Calculated properties

- Mo₃GeSi₅ [I4mm], +2% biaxial strain in the (110) plane, other dimensions held: DFT-r2SCAN electronic density of states near the Fermi level (within about 0.2 eV) 0.079 states/eV per atom, energy relative to the unstrained structure 17.93 meV atom⁻¹, avg. in-plane stress (+ = tension) 10.04 GPa
- MgMnCl4 [P2/m]: r2SCAN+rVV10 formation energy -1.94 eV atom⁻¹
- RaLi₂GeSe₄ [I4̄2m]: SOGGA hole conductivity effective mass (directional harmonic mean) 0.718 m_0
- BiSe2 [P-1]: rVV10 calculated smallest direct gap 0.424 eV
- carbon disulfide [Cmce], at 4 GPa: DFT (LDA) atomic volume 18.1 Å³ per atom
- CdMg₃GeO₆ [R3m]: MS-B86bl (remark: doubtful: it includes the strain energy of another functional's geometry) formation energy -1.73 eV atom⁻¹
- W₃HfC₂N₂ [R3̄m], on the lattice of HfTi3C2N2: PET-OMat-S (machine-learned potential) stiffness matrix element C44 149.0 GPa, ν_H 0.413, longitudinal sound speed in the polycrystalline material 5.301 km/s, v_t (polycrystal) 2.042 km/s, Debye temperature from elastic constants 314.9 K
- MoNb₃As₆ [Cm]: DFT-r2SCAN atomic volume 18.8 Å³ per atom
- HgCd₄S₄Te [Cm], +1.6% biaxial strain in the (001) plane, other dimensions held: DFT-r2SCAN avg. in-plane stress (+ = tension) 1.838 GPa
- Pd8AgAu [P2/m]: SevenNet-0 (machine-learned potential) lowest optical phonon frequency at Γ (imaginary shown as negative) 41.92 cm-1
- Ti2Cu3 [P4/nmm], +2.4% biaxial strain in the (001) plane: EAM (force field) energy relative to the unstrained structure 3.437 meV atom⁻¹, avg. in-plane stress (+ = tension) 1.680 GPa
- TiNb₂Pb₃O₉ [P3̄m1]: DFT-r2SCAN electronic density of states near the Fermi level (within about 0.4 eV) 0.307 states/eV per atom, Voigt–Reuss–Hill shear modulus 62.47 GPa, modulus of elasticity (Hill average) 168.7 GPa, stiffness matrix element C11 267.2 GPa, stiffness matrix element C12 143.2 GPa, stiffness matrix element C13 155.7 GPa
- BaSbO₃ [C2/m], +2.25% uniaxial strain along [001], other dimensions held: DFT-r2SCAN calculated smallest direct gap 1.984 eV [experiment: unstrained BaSbO3 (breathing-distorted cubic perovskite, Fm-3m): smallest direct gap 2.54 eV (powder, 300 K, diffuse reflectance spectroscopy)]
- CsAlS2 [Immm], at 8 GPa: TPSS atomic volume 23.8 Å³ per atom
- Y₄GeBiSe₂ [P2/m]: DFT-PBEsol electronic density of states near the Fermi level (within about 0.4 eV) 0.285 states/eV per atom
- zinc thiogallate [P3̄m1]: rev-vdW-DF2 atomic volume 20.6 Å³ per atom